Simulation summary

cubic strontium titanate [Pm-3m] | PBEsol (remark: doubtful: it includes the strain energy of another functional's geometry) | formation energy: -3.23 eV per atom; vs measured: formation enthalpy -1653 kJ/mol, or -3.427 eV/atom (perovskite, galvanic cell measurements)
Cu3LiO2 [R-3m] | PBEsol | formation energy: -0.76 eV per atom
Ni3In3Sn2 [Pmm2] | r2SCAN (remark: doubtful: it includes the strain energy of another functional's geometry) | formation energy: 0.06 eV per atom
BaO6SrZr2 [Amm2] | SevenNet-0+D3(BJ) (machine-learned potential) | formation energy: -3.33 eV per atom
PZT 50/50 [Pmm2] | vdW-DF-cx (remark: doubtful: it includes the strain energy of another functional's geometry) | formation energy: -2.70 eV per atom
NbSi4W [C2/m] | WC (remark: doubtful: it includes the strain energy of another functional's geometry) | formation energy: -0.48 eV per atom
TaTi2C3 [P-6m2] | PBEsol | formation energy: -0.60 eV per atom
Ga2AlN3 [I-4m2] | MACE-MPA-0+D3(BJ) (machine-learned potential) | formation energy: -0.93 eV per atom
Ti4In2CN [P-3m1] | MACE-MPA-0 (machine-learned potential) | formation energy: -0.91 eV per atom
Sr2Au3Sb3O8 [R32] | r2SCAN (remark: doubtful: it includes the strain energy of another functional's geometry) | formation energy: -1.16 eV per atom
CHg2Sr2Te [P-6] | PBE | formation energy: -0.05 eV per atom
Sr2HfPbO6 [I4/m] | WC | formation energy: -2.77 eV per atom
W2Zr2Se7Te [P3m1] | PET-OMAD-S (machine-learned potential) (remark: doubtful: it includes the strain energy of another functional's geometry) | formation energy: -0.79 eV per atom
NiPtV [Pmmm] | r2SCAN (remark: doubtful: it includes the strain energy of another functional's geometry) | formation energy: -0.44 eV per atom
AsScSe2Te [R3m] | r2SCAN+rVV10 (remark: doubtful: it includes the strain energy of another functional's geometry) | formation energy: -0.99 eV per atom
MgTeO [R3] | MACE-MPA-0 (machine-learned potential) | formation energy: -1.36 eV per atom
FeO [R-3m] | PBEsol | formation energy: -0.94 eV per atom; vs measured: FeO (Fm-3m): formation enthalpy -271.9 kJ/mol (298 K)
MgZnCl4 [P2/m] | PBE+D3(BJ) | formation energy: -1.59 eV per atom
RbNbSe3 [Amm2] | PBEsol | formation energy: -0.80 eV per atom
calcium zirconate [I4/mcm] | vdW-DF-cx (remark: doubtful: it includes the strain energy of another functional's geometry) | formation energy: -3.49 eV per atom; vs measured: CaZrO3 (Pnma): formation enthalpy -1765.2 kJ/mol (298 K)
SSe7Ta2W2 [P3m1] | LDA | formation energy: -0.76 eV per atom
Mg2SSe [P63mc] | LAK (remark: doubtful: it includes the strain energy of another functional's geometry) | formation energy: -1.55 eV per atom
IrNi2PtSi4 [Pm] | BLYP | formation energy: -0.42 eV per atom
MgGa2Sb2 [R-3m] | r2SCAN (remark: doubtful: it includes the strain energy of another functional's geometry) | formation energy: -0.19 eV per atom